PtV3N (Pmmm) by r2SCAN meta-GGA -> cell length a 2.766 Å, unit-cell parameter b 3.934 Å, c-axis lattice parameter 5.478 Å, crystallographic density Dx 10.08 g/cm3, nearest-neighbor distance averaged over all atoms 2.111 Å
AlIn3Sb3As (Cm) by r2SCAN meta-GGA -> cell length a 8.961 Å, unit-cell parameter b 8.980 Å, c-axis lattice parameter 7.737 Å, crystallographic density Dx 5.293 g/cm3, nearest-neighbor distance averaged over all atoms 2.629 Å, conventional unit cell angle β 125.1 °
AuKRbAs (Ama2) by HSE06 hybrid DFT -> cell length a 6.470 Å, unit-cell parameter b 7.687 Å, c-axis lattice parameter 10.30 Å, crystallographic density Dx 5.142 g/cm3, nearest-neighbor distance averaged over all atoms 2.983 Å
Cs4H3Br (Pmmm) by r2SCAN meta-GGA -> cell length a 4.677 Å, unit-cell parameter b 6.867 Å, c-axis lattice parameter 9.518 Å, crystallographic density Dx 3.338 g/cm3, nearest-neighbor distance averaged over all atoms 3.251 Å, mean Cs–neighbor distance (6 nearest neighbors) 3.372 Å
V2B3 (Cmcm), +3% uniaxial strain along [100] by r2SCAN meta-GGA -> cell length a 3.113 Å, unit-cell parameter b 18.25 Å, c-axis lattice parameter 2.954 Å, crystallographic density Dx 5.317 g/cm3, nearest-neighbor distance averaged over all atoms 1.942 Å, minimum first-shell distance around V 2.220 Å [experiment: V2B3 (Cmcm): a = 3.06, b = 18.429, c = 2.984 Å (diffraction, on the paper's own axes)]
Nb2CuSb3 (P-4m2), -0.75% uniaxial strain along [001] by r2SCAN meta-GGA -> cell length a 3.770 Å, c-axis lattice parameter 8.346 Å, crystallographic density Dx 8.605 g/cm3, nearest-neighbor distance averaged over all atoms 2.793 Å, minimum first-shell distance around Nb 2.857 Å, distance from niobium to the furthest atom in its first coordination sphere 2.990 Å
TaLaN2O (Pmc21) by r2SCAN meta-GGA -> cell length a 4.083 Å, unit-cell parameter b 5.685 Å, c-axis lattice parameter 5.745 Å, crystallographic density Dx 9.061 g/cm3, nearest-neighbor distance averaged over all atoms 2.077 Å
Sn2Ge5C (Cmm2) by r2SCAN meta-GGA -> cell length a 7.905 Å, unit-cell parameter b 7.998 Å, c-axis lattice parameter 5.668 Å, crystallographic density Dx 5.678 g/cm3, nearest-neighbor distance averaged over all atoms 2.297 Å, minimum first-shell distance around Ge 2.133 Å
rutile-type ZrO2 (P42/mnm), at 6 GPa by r2SCAN meta-GGA -> cell length a 4.817 Å, c-axis lattice parameter 3.243 Å, crystallographic density Dx 5.438 g/cm3, nearest-neighbor distance averaged over all atoms 2.081 Å, minimum first-shell distance around O 2.081 Å, distance from oxygen to the furthest atom in its first coordination sphere 2.094 Å [experiment: ZrO2 (α, P21/c) at ambient pressure: density = 5.68 g/cm³]
RuMo3N4 (P-3m1) by DFT (PBEsol) -> cell length a 2.836 Å, c-axis lattice parameter 11.22 Å, crystallographic density Dx 9.453 g/cm3, nearest-neighbor distance averaged over all atoms 2.133 Å
Ni2PtFe (F222) by r2SCAN meta-GGA -> cell length a 5.186 Å, unit-cell parameter b 5.187 Å, c-axis lattice parameter 7.284 Å, crystallographic density Dx 12.49 g/cm3, nearest-neighbor distance averaged over all atoms 2.584 Å, mean Fe–neighbor distance (12 nearest neighbors) 2.587 Å
CdZn2SeTe2 (I-4m2) by HSE06 hybrid DFT -> cell length a 4.331 Å, c-axis lattice parameter 18.49 Å, crystallographic density Dx 5.529 g/cm3, nearest-neighbor distance averaged over all atoms 2.618 Å, mean Cd–neighbor distance (4 nearest neighbors) 2.802 Å
AlNiCo2 (P4/mmm) by r2SCAN meta-GGA -> cell length a 3.428 Å, c-axis lattice parameter 3.830 Å, crystallographic density Dx 7.507 g/cm3, nearest-neighbor distance averaged over all atoms 2.424 Å, minimum first-shell distance around Ni 2.424 Å, distance from nickel to the furthest atom in its first coordination sphere 2.570 Å
Al2GaZr (I4/mmm), at 20 GPa by r2SCAN meta-GGA -> cell length a 3.749 Å, c-axis lattice parameter 8.662 Å, crystallographic density Dx 5.863 g/cm3, nearest-neighbor distance averaged over all atoms 2.651 Å, minimum first-shell distance around Ga 2.651 Å, distance from gallium to the furthest atom in its first coordination sphere 2.864 Å
AlAuTi (F-43m) by r2SCAN meta-GGA -> cell length a 6.068 Å, crystallographic density Dx 8.082 g/cm3, nearest-neighbor distance averaged over all atoms 2.627 Å, shortest Au–X distance (X any atom) 2.627 Å
15R-zinc sulphide, -4.5% uniaxial strain along [1-100] by r2SCAN meta-GGA -> cell length a 3.699 Å, c-axis lattice parameter 47.12 Å, crystallographic density Dx 4.212 g/cm3, nearest-neighbor distance averaged over all atoms 2.308 Å, minimum first-shell distance around S 2.308 Å, distance from sulfur to the furthest atom in its first coordination sphere 2.330 Å [experiment: unstrained ZnS (15R, R3m): a = 3.82, c = 46.8 Å (hexagonal axes); unstrained ZnS (phase not stated): density = 3980 kg/m³ (298 K)]
Al6CoSr (P4/mmm) by r2SCAN meta-GGA -> cell length a 4.209 Å, c-axis lattice parameter 8.538 Å, crystallographic density Dx 3.387 g/cm3, nearest-neighbor distance averaged over all atoms 2.598 Å
Ga7N2P5 (R3m) by r2SCAN meta-GGA -> cell length a 3.682 Å, c-axis lattice parameter 63.02 Å, crystallographic density Dx 4.519 g/cm3, nearest-neighbor distance averaged over all atoms 2.188 Å
AlBP2 (R3m), +1% uniaxial strain along [0001] by r2SCAN meta-GGA -> cell length a 3.519 Å, c-axis lattice parameter 18.01 Å, crystallographic density Dx 2.573 g/cm3, nearest-neighbor distance averaged over all atoms 2.090 Å, minimum first-shell distance around Al 2.266 Å, distance from aluminum to the furthest atom in its first coordination sphere 2.388 Å
Pt2SrB2N (I4/mmm), at 5 GPa by r2SCAN meta-GGA -> cell length a 3.828 Å, c-axis lattice parameter 10.49 Å, crystallographic density Dx 11.10 g/cm3, nearest-neighbor distance averaged over all atoms 1.911 Å, mean distance between the platinum site and the 4 closest atoms 2.267 Å
Sr2ZnCd3Al2Si2 (C2) by r2SCAN meta-GGA -> cell length a 6.304 Å, unit-cell parameter b 11.24 Å, c-axis lattice parameter 6.301 Å, crystallographic density Dx 5.117 g/cm3, nearest-neighbor distance averaged over all atoms 2.739 Å, conventional unit cell angle β 90.03 °
TaAsO5 (P4/nmm), -2.4% uniaxial strain along [110] by r2SCAN meta-GGA -> cell length a 6.669 Å, c-axis lattice parameter 3.990 Å, crystallographic density Dx 6.290 g/cm3, minimum first-shell distance around O 1.668 Å, strain averaged over the two transverse directions 0.859 %
Ga2TeSe (P-6m2) by HSE06+D3 -> cell length a 3.926 Å, c-axis lattice parameter 16.67 Å, crystallographic density Dx 5.164 g/cm3, nearest-neighbor distance averaged over all atoms 2.506 Å, minimum first-shell distance around Se 2.509 Å, distance from selenium to the furthest atom in its first coordination sphere 2.509 Å
PbCoIrMn (F-43m), at 12 GPa by r2SCAN meta-GGA -> cell length a 6.151 Å, crystallographic density Dx 14.65 g/cm3, nearest-neighbor distance averaged over all atoms 2.663 Å, mean distance between the lead site and the 8 closest atoms 2.663 Å
CaO2 (Cmcm), +3% biaxial strain in the (001) plane by HSE06 hybrid DFT -> cell length a 4.745 Å, unit-cell parameter b 8.375 Å, c-axis lattice parameter 4.526 Å, crystallographic density Dx 2.662 g/cm3, nearest-neighbor distance averaged over all atoms 1.790 Å, minimum first-shell distance around Ca 2.388 Å [experiment: unstrained CaO2 (I4/mmm): density = 3.23 g/cm³]
Na2PbSnCl6 (R3) by r2SCAN meta-GGA -> cell length a 7.293 Å, c-axis lattice parameter 18.67 Å, crystallographic density Dx 3.386 g/cm3, nearest-neighbor distance averaged over all atoms 2.728 Å, minimum first-shell distance around Cl 2.701 Å, distance from chlorine to the furthest atom in its first coordination sphere 3.065 Å
SnSi3 (Pmmn), -0.75% biaxial strain in the (010) plane by HSE06 hybrid DFT -> cell length a 4.000 Å, unit-cell parameter b 8.108 Å, c-axis lattice parameter 5.692 Å, crystallographic density Dx 3.651 g/cm3, nearest-neighbor distance averaged over all atoms 2.395 Å, minimum first-shell distance around Sn 2.547 Å
GaInPSb (Pmm2), +3% biaxial strain in the (100) plane by r2SCAN meta-GGA -> cell length a 4.140 Å, unit-cell parameter b 4.394 Å, c-axis lattice parameter 6.239 Å, crystallographic density Dx 4.934 g/cm3, nearest-neighbor distance averaged over all atoms 2.564 Å, minimum first-shell distance around Ga 2.466 Å
ZnMoV2 (Immm) by DFT (PBEsol) -> cell length a 4.255 Å, unit-cell parameter b 4.254 Å, c-axis lattice parameter 6.022 Å, crystallographic density Dx 8.019 g/cm3, nearest-neighbor distance averaged over all atoms 2.606 Å, mean Zn–neighbor distance (8 nearest neighbors) 2.606 Å
CaAg2Ga (R-3m) by r2SCAN meta-GGA -> cell length a 4.555 Å, c-axis lattice parameter 14.56 Å, crystallographic density Dx 6.198 g/cm3, nearest-neighbor distance averaged over all atoms 2.778 Å
TiYN2 (C2/m) by r2SCAN meta-GGA -> cell length a 5.536 Å, unit-cell parameter b 3.196 Å, c-axis lattice parameter 5.615 Å, crystallographic density Dx 5.834 g/cm3, nearest-neighbor distance averaged over all atoms 2.227 Å, mean Ti–neighbor distance (6 nearest neighbors) 2.177 Å
PdPtMg2 (P4/mmm) by r2SCAN meta-GGA -> cell length a 3.008 Å, c-axis lattice parameter 6.854 Å, crystallographic density Dx 9.373 g/cm3, nearest-neighbor distance averaged over all atoms 2.728 Å